When chalcostibite CuS2Sb is calculated with PET-OMat-S (machine-learned potential), the volume is 21 Å³/atom. In experiments on it, the volume is 20.70 Å³/atom (diffraction).
We ran DFT (LDA) on monoclinic AlAsIn3P3 (Cm) and found that its volume is 24 Å³/atom.
When AlB2P3 (Cmc21) is calculated with DFT (LDA), the volume is 14 Å³/atom.
We ran MACE-MPA-0 (machine-learned potential) on monoclinic Lu2NbO8Ta (P2) and found that its volume is 12 Å³/atom.